Compound	Symmetry	Case	Functional	Remark	V/N [Å³/atom]	observed
As2SSe2	C2/m	-	PET-OMAD-S+D3(BJ) (machine-learned potential)	-	20.6	-
MgPt2In	No. 139	biaxial ε_∥ = +3%, (001) plane	r2SCAN-L	-	17.0	-
BaAl3Si	No. 107	-	DFT (r2SCAN)	doubtful: two programs disagree under PBEsol	22.5	-
Mg2Y6Ga3Si	No. 107	-	DFT (LDA)	-	22.3	-
V2GaC MAX phase	-	-	DFT (LDA)	-	11.4	-
TlGaSe2	Pmn21	-	DFT (PBEsol)	-	24.5	TlGaSe2 (I4/mcm): volume = 26.01 Å³/atom (diffraction)
InMnGaF6	No. 149	biaxial ε_∥ = +1.5%, (0001) plane	DFT (PBEsol)	-	16.5	-
Ba6Sr2MgCa3	No. 44	-	DFT (r2SCAN)	-	52.3	-
LiRuF6	P312	-	DFT (r2SCAN)	-	11.8	-
LiNbO3-type lithium tantalate	-	pressure: 15 GPa	DFT (PBEsol)	-	9.5	LiTaO3 (R3c) at ambient pressure: volume = 10.56 Å³/atom (diffraction)
Co4Ni	No. 71	biaxial ε_∥ = -1.2%, (100) plane	MEAM (force field)	-	10.9	-
LiScRhP	F-43m	-	r2SCAN50	-	13.4	-
TaMnIrAl	No. 216	-	LAK	-	14.4	-
YSc2InN4	Pmm2	-1% biaxial strain in the (010) plane	DFT (r2SCAN)	-	12.4	-
Ca3AsClBr2	No. 123	-	DFT (r2SCAN)	-	28.8	-
As2CuO4	No. 130	-	hybrid DFT (HSE06)	not the ground state	13.3	As2CuO4 (P42/mbc): volume = 14.65 Å³/atom (diffraction)
MgCd2ZnTe4	No. 8	-	DFT (r2SCAN)	-	33.2	-
In7Sb2	P-31m	-	hybrid DFT (HSE06)	-	27.0	-
MgYCu4	No. 216	-	hybrid DFT (HSE06)	-	15.9	-
Li2GeSe3	Imm2	+2% biaxial strain in the (001) plane	PET-MAD-S 1.6+D3(BJ) (machine-learned potential)	-	23.4	-
In3NAs2	No. 156	-	SevenNet-0 (machine-learned potential)	-	24.6	-
Cd3Hg3Se2Te4	No. 8	-	PET-OMAD-S (machine-learned potential)	-	32.3	-
Ni2Cu	No. 164	-	r2SCAN+rVV10	-	10.7	-
LiPd2Au9	P-3m1	-	OFR2	-	16.3	-